First-principles data

According to BLYP, iridium oxide (IrO₂) [P4₂/mnm] (+1.2% (001) biaxial strain) has a density of states within about 0.2 eV of the Fermi level of 0.577 states/eV per atom, an energy relative to the unstrained cell of 3.738 meV/atom and a mean in-plane stress, positive in tension of 4.645 GPa.
At the PBE level, B2 RuTi [Pm-3m] shows a density of states within about 0.2 eV of the Fermi level of 0.255 states/eV per atom and a mean Fermi velocity of 7.034 10⁵ m/s.
At the optB86b-vdW level, TaAg3 [Pm-3m] shows a density of states within about 0.2 eV of the Fermi level of 1.830 states/eV per atom and a mean Fermi velocity of 2.182 10⁵ m/s.
At the r2SCAN level, Hf₂Al [I4/mcm] shows a density of states within about 0.2 eV of the Fermi level of 0.897 states/eV per atom.
At the PBE level, HfTaSi [Ima2] shows a density of states within about 0.2 eV of the Fermi level of 0.540 states/eV per atom.
According to PBEsol, AlB2-type MgB2 [P6/mmm] (-1.5% uniaxial strain along [11-20], other dimensions held) has a density of states within about 0.2 eV of the Fermi level of 0.228 states/eV per atom, a mean Fermi velocity of 8.563 10⁵ m/s, a Drude plasma energy (mean over directions) of 7.170 eV, a resistivity times mean free path, ρλ (mean over directions) of 8.843 10⁻¹⁶ Ω m², an energy relative to the unstrained cell of 2.809 meV/atom and a uniaxial stress, positive in tension of -6.609 GPa. In experiments on unstrained MgB2 (P6/mmm), the plasma energy is 6.3 eV (in the basal plane, 295 K, ellipsometry and reflectivity).
At the rev-vdW-DF2 level, Heusler ScPd₂Sn [Fm3̄m] shows a density of states within about 0.2 eV of the Fermi level of 0.511 states/eV per atom and a mean Fermi velocity of 4.848 10⁵ m/s.
At the r2SCAN level, beta1-Cu₃Al [Fm3̄m] shows a density of states within about 0.2 eV of the Fermi level of 0.258 states/eV per atom, a mean Fermi velocity of 12.13 10⁵ m/s, a Drude plasma energy (mean over directions) of 9.279 eV and a resistivity times mean free path, ρλ (mean over directions) of 7.112 10⁻¹⁶ Ω m².
At the PBEsol level, LaPt₅ [P6/mmm] shows a density of states within about 0.2 eV of the Fermi level of 0.717 states/eV per atom, a Drude plasma energy (mean over directions) of 4.935 eV, a Drude plasma energy (in the basal plane) of 4.232 eV, a Drude plasma energy (along c) of 6.103 eV, a resistivity times mean free path, ρλ (mean over directions) of 10.63 10⁻¹⁶ Ω m² and a resistivity times mean free path, ρλ (in the basal plane) of 14.09 10⁻¹⁶ Ω m².
At the PBEsol level, SrMgSi [P6̄m2] (constrained to the SrAlSi lattice) shows a density of states within about 0.2 eV of the Fermi level of 0.415 states/eV per atom, a mean Fermi velocity of 3.177 10⁵ m/s, a Drude plasma energy (mean over directions) of 2.233 eV, a Drude plasma energy (in the basal plane) of 2.469 eV, a Drude plasma energy (along c) of 1.667 eV and a resistivity times mean free path, ρλ (mean over directions) of 36.47 10⁻¹⁶ Ω m².
According to LDA, CaF2-type platinum dialuminide (at a pressure of 1.5 GPa) has a density of states within about 0.2 eV of the Fermi level of 0.384 states/eV per atom and a mean Fermi velocity of 10.02 10⁵ m/s.
According to r²SCAN+rVV10, HfNi₂Sn [Fm3̄m] (constrained to the TiNi₂Sn lattice) has a density of states within about 0.2 eV of the Fermi level of 0.448 states/eV per atom, a mean Fermi velocity of 4.444 10⁵ m/s and a largest spin moment on one atom of 0.000 μB.